| Compound | Symmetry | Case | Functional | Computed bandgap [eV] | measured |
|---|---|---|---|---|---|
| tetragonal TaNbTe8 | P422 | - | HSE06 hybrid DFT | 0.00 | - |
| RbRuS2 | C2/c | at 6 GPa | HSE06 hybrid DFT | 0.00 | - |
| CrNi3S6 | R-3 | on the lattice of CrMn3S6 | HSE06 hybrid DFT | 0.00 | - |
| monoclinic Li5IrO4 | C2/m | - | HSE06 hybrid DFT | 1.49 | - |
| rhombohedral SrZnSi2O6 | R-3 | on the lattice of SrZnC2O6 | HSE06 hybrid DFT | 6.04 | - |
| rhombohedral Ta2GaSe2 | R-3m | +1.5% biaxial strain in the (0001) plane, other dimensions held | OFR2 | 0.00 | - |
| monoclinic MgZnHg4S6 | Cm | - | DFT (PBEsol) | 0.31 | - |
| orthorhombic Cu2CdSiTe4 | Fmm2 | - | HSE06 hybrid DFT | 1.33 | - |
| Mo2Co3Pt2Ni | I-4m2 | - | HSE12 | 0.00 | - |
| ScCr2Ge2 | I4/mmm | - | rMS-RPBEl | 0.00 | - |
| ZrRuCoMg | F-43m | on the lattice of ZrRuCoAl | HSE06 hybrid DFT | 0.00 | - |
| ScBN2 | P21/m | - | r2SCAN+D3(BJ) | 0.00 | - |
| hexagonal CaCdOS | P63mc | +0.5% uniaxial strain along [0001] | DFT (PBEsol) | 1.64 | - |
| Ni3Pt4Cu | P4/mmm | +1% uniaxial strain along [001] | DFT-LDA | 0.00 | - |
| rutile hafnia | - | - | DFT-LDA | 3.80 | HfO2 (P21/c): band gap 5.9 eV |
| trigonal TaSi2C3 | P3m1 | at 6 GPa | r2SCAN meta-GGA | 0.00 | - |
| FeI3 | R-3 | - | HSE06 hybrid DFT | 1.48 | - |
| rhombohedral InGaAs2 | R-3m | +1.5% biaxial strain in the (11-20) plane | HSE06 hybrid DFT | 0.00 | unstrained Ga0.5In0.5As (alloy, F-43m): band gap 0.75 eV |
| orthorhombic Y2ScGaN4 | Cmmm | on the lattice of Y2ScInN4 | DFT (PBEsol) | 0.50 | - |
| Na2HgMnCl6 | R3 | - | DD-r2SCANH | 3.52 | - |
| monoclinic MoPt2Se3Te3 | Cm | - | rev-vdW-DF2 | 0.00 | - |
| orthorhombic Ni2In3Bi | Fmm2 | - | HSE06 hybrid DFT | 0.00 | - |
| rhombohedral Hf5C4O | R-3m | -3% uniaxial strain along [11-20] | HSE06 hybrid DFT | 0.00 | - |
| monoclinic Si5C2Sn3 | Cm | +2% uniaxial strain along [010] | DFT (PBEsol) | 0.00 | - |